Simulation summary

Task: estimate the PET-OMat-S (machine-learned potential) result for perovskite LuLaO3 ([100] axis strained uniaxially by -1%).
Answer: mean atomic volume 14.6 A^3/atom

Q: What does GGA-PBEsol give for chalcopyrite AlAgS2 (space group I-42d)?
A: The mean atomic volume is 20.7 A^3/atom.
Experimentally, it has a volume of 20.80 Å³/atom (diffraction).

Q: What does GGA-PBEsol give for ordered Ti2In0.5Al0.5 (space group P-6m2)?
A: The mean atomic volume is 17.0 A^3/atom.

Q: What does HSE give for Ag4YBa (space group C2/m)?
A: The mean atomic volume is 26.4 A^3/atom.

Q: What does WC give for AlBaF6 (space group Fm-3m)?
A: The mean atomic volume is 21.2 A^3/atom.

Task: estimate the PET-OMat-S (machine-learned potential) result for Hf2MoIn (space group P4/mmm) (at 6 GPa).
Answer: mean atomic volume 19.4 A^3/atom

Task: estimate the HSE result for ordered MgSi0.5Ge0.5Sb2 (space group I-4).
Answer: mean atomic volume 30.7 A^3/atom

Q: What does BEEF-vdW give for WAg2Te4 (space group I-42m)?
A: The mean atomic volume is 34.4 A^3/atom.

Task: estimate the DFT-LDA result for BiInY6CO (space group F-43m).
Answer: mean atomic volume 21.3 A^3/atom

Task: estimate the PET-OMAD-S (machine-learned potential) result for Au2SiSb (space group R-3m).
Answer: mean atomic volume 19.6 A^3/atom

Q: What does r²SCAN give for tetragonal HfO2 (biaxial ε∥ = +1.5%, (110) plane)?
A: The mean atomic volume is 11.2 A^3/atom.
As measured, unstrained HfO2 (P21/c) has a volume of 11.53 Å³/atom (diffraction).

Q: What does Stillinger-Weber (force field) give for ordered Cd0.8Hg0.2S0.2Te0.8 (space group R3m)?
A: The mean atomic volume is 31.9 A^3/atom.

Task: estimate the SevenNet-l3i5 (machine-learned potential) result for CoMn2 (space group P-3m1) (remark: doubtful).
Answer: mean atomic volume 11.1 A^3/atom

Q: What does HSE give for NiCu2O2 (space group R-3m) (remark: doubtful: it relaxed to a cell whose proportions differ from the given one's by over 8%)?
A: The mean atomic volume is 10.0 A^3/atom.

Q: What does PET-OMAD-S (machine-learned potential) give for In4AlSb5 (space group I-4m2)?
A: The mean atomic volume is 33.4 A^3/atom.

Q: What does PET-OMAD-S+D3(BJ) (machine-learned potential) give for BiSeI (space group P6_3mc)?
A: The mean atomic volume is 31.2 A^3/atom.
As measured, BiSeI (Pnma) has a volume of 32.34 Å³/atom (293 K, diffraction).

Task: estimate the HSE result for Sr2AuAl (space group R3m).
Answer: mean atomic volume 36.3 A^3/atom

Task: estimate the r²SCAN result for Ag3AsO4 (space group P-43n) (biaxial ε∥ = +2%, (001) plane).
Answer: mean atomic volume 14.7 A^3/atom
In the lab, unstrained Ag3AsO4 (P-43n) shows a volume of 14.31 Å³/atom (diffraction).

Task: estimate the r²SCAN result for TiZn6O8 (space group Fm-3m) ([111] axis strained uniaxially by +0.75%).
Answer: mean atomic volume 10.4 A^3/atom

Task: estimate the LC-ωPBE result for ordered CsNa0.5Li0.5MnTe2 (space group C222) (remark: not the ground state).
Answer: mean atomic volume 33.9 A^3/atom

Task: estimate the HSE result for VNi2PO7 (space group Cm).
Answer: mean atomic volume 11.1 A^3/atom

Task: estimate the r²SCAN result for Al3Pt2Nb (space group P4/mmm).
Answer: mean atomic volume 15.1 A^3/atom

Task: estimate the MS0 result for ordered K0.25Rb0.75ClF (space group Amm2).
Answer: mean atomic volume 24.5 A^3/atom

Q: What does PET-OMAD-S (machine-learned potential) give for Cu7Si (space group Fm-3m) ([110] axis strained uniaxially by -1%)?
A: The mean atomic volume is 11.4 A^3/atom.